Within PBEsol, tetragonal BeCd₂STe₂ [I4̄m2] is found to have a directional harmonic mean hole mass ⟨1/mh*⟩⁻¹ of 0.237 m0, a polycrystalline shear modulus in the Voigt-Reuss-Hill approximation of 21.04 GPa, a Young's modulus (Voigt–Reuss–Hill average) of 55.78 GPa, an elastic stiffness constant C11 of 85.24 GPa and an elastic stiffness constant C12 of 27.30 GPa.

Within r2SCAN+D3(BJ), Ba2SH2 [P-3m1] (at 1.5 GPa) is found to have a static dielectric constant of 10.

Within HSE12s+SOC, tetragonal Ba₃LaO₄ [I4/mmm] is found to have a calculated bandgap of 0.0 eV.

ZnCdSe2 [P3m1] (3 + 3 superlattice) was studied in optB88-vdW, where its calculated bandgap equals 0.6 eV. As measured, ZnCdSe2 (alloy, F-43m) has a band gap of 2.1 eV (experimental value quoted from Adachi's 2009 compilation).

Within MACE-MPA-0 (machine-learned potential), trigonal Sn₃Ge₈Pb [P3m1] is found to have a formation energy of 0.1 eV atom⁻¹.

Within LDA, trigonal HfRuI₆ [P3̄1m] (remark: without LO-TO splitting) is found to have an ω_max(Γ) of 215 cm-1.

Within MACE-MPA-0 (machine-learned potential), tetragonal LaYSbO₂ [I4mm] is found to have a formation energy of -2.8 eV atom⁻¹.

Within r²SCAN, trigonal ordered Mg₀.₅Cd₀.₅S₀.₂₅Se₀.₇₅ [P3m1] is found to have a calculated bandgap of 1.8 eV.

tetragonal V₂WRh [P4/mmm] was studied in PET-OMat-S (machine-learned potential), where its elastic stiffness constant C44 equals 74.10 GPa, its Voigt-Reuss-Hill Poisson ratio ν_VRH equals 0.353, its longitudinal acoustic velocity (polycrystalline average) equals 5.281 km/s, its polycrystalline shear wave velocity equals 2.518 km/s and its Debye characteristic temperature from elastic data equals 347.4 K.

Within HSE06, Rb2CdCl4 [I4/mmm] is found to have a calculated Eg^dir of 5.001 eV.

rhombohedral CuNiSn₄ [R3̄m] was studied in PBEsol, where its calculated bandgap equals 0.0 eV.

Within WC, CsLaSeTe [R3m] is found to have a directional harmonic mean hole mass ⟨1/mh*⟩⁻¹ of 0.570 m0.

Within PET-OMat-S (machine-learned potential), RbMg4P2As [P4/mmm] is found to have an elastic stiffness constant C44 of 4.90 GPa and a Voigt-Reuss-Hill Poisson ratio ν_VRH of 0.268.

Within HISS, tetragonal Ta₂V₂WMn [P4mm] is found to have a calculated bandgap of 0.0 eV.

tetragonal Y₃In [P4/mmm] was studied in PBEsol, where its calculated bandgap equals 0.0 eV.

tetragonal Ti₈Mo₂NiPt [I4/mmm] was studied in HSE06, where its calculated bandgap equals 0.0 eV.

SnSi3O8 [Pmmm] was studied in PBEsol, where its polycrystalline shear wave velocity equals 5.504 km/s and its Debye characteristic temperature from elastic data equals 875.3 K.

tetragonal BNbO₄ [I4̄] was studied in HSEsol, where its lowest ω_opt(Γ) (< 0 if imaginary) equals 40.53 cm-1.

Within DD-PBE0, CsGaS2 [R-3m] (on the lattice of CsScS2) is found to have a calculated Eg^dir of 2.421 eV.

Within DD-r2SCANH, open-framework silicon (Si24) ((010) biaxial strain, ε∥ = +1%, ε⊥ = 0) is found to have a calculated Eg^dir of 1.183 eV. When unstrained Si (Cmcm) is measured, the smallest direct gap is 1.39 eV (powder, optical absorption edge).

orthorhombic AgGaSTe [I2₁2₁2₁] was studied in HSE06, where its formation energy equals -0.5 eV atom⁻¹.

Within PBEsol, monoclinic ordered CdSiP₀.₅Sb₁.₅ [C2] is found to have a volume per atom of 27 Å3/atom.

orthorhombic Mo₃Cu [Cmmm] was studied in r²SCAN, where its volume per atom equals 15 Å3/atom.

Within MS0, monoclinic AlAgCu₂ [P2/m] (using the NiAgCu₂ cell parameters) is found to have an electronic density of states near the Fermi level (within about 0.2 eV) of 0.283 states/eV per atom and a mean carrier speed at the Fermi energy of 9.163 10⁵ m/s.

trigonal Zr₃SSe₅ [P3m1] (+1% (0001) biaxial strain) was studied in GFN1-xTB (tight binding) (remark: doubtful: it relaxed to a cell whose proportions differ from the given one's by over 8%), where its calculated Eg^dir equals 0.031 eV.

Within r²SCAN, rhombohedral Cs₂K₂CdP₂ [R3̄m] (remark: without LO-TO splitting) is found to have an ω_max(Γ) of 345 cm-1.

Within PBEsol, monoclinic ordered AgCdI₁.₅Cl₁.₅ [Cm] is found to have a polycrystalline shear wave velocity of 1.045 km/s and a Debye characteristic temperature from elastic data of 114.2 K.

monoclinic Ca₂CdIBr₅ [Cm] was studied in rVV10, where its formation energy equals -1.9 eV atom⁻¹.

Within r²SCAN, rhombohedral Mg₂Hg₅Te₇ [R3m] is found to have a lowest ω_opt(Γ) (< 0 if imaginary) of 13.36 cm-1, a mean κ_lat (T = 300 K) of 1.067 W/m-K, a lattice thermal conductivity κ⊥ (normal to c) at 300 K of 1.208 W/m-K, a c-axis κ_lat at 300 K of 0.783 W/m-K and an average lattice thermal conductivity of the isotopically pure crystal at 300 K of 1.076 W/m-K.

B7P2As3Sb2 [R3m] was studied in PBEsol (remark: doubtful), where its c-axis κ_lat at 300 K equals 51.04 W/m-K.

Within OFR2, Sc4BiSb3Te4 [I4mm] is found to have a formation energy of -0.9 eV atom⁻¹.

monoclinic ordered Sr₀.₇₅Ca₁.₂₅As [C2] (sheared by +3.38% between the [010] and [001] axes) was studied in r²SCAN, where its elastic strain energy equals 1.878 meV per atom and its τ equals 0.757 GPa.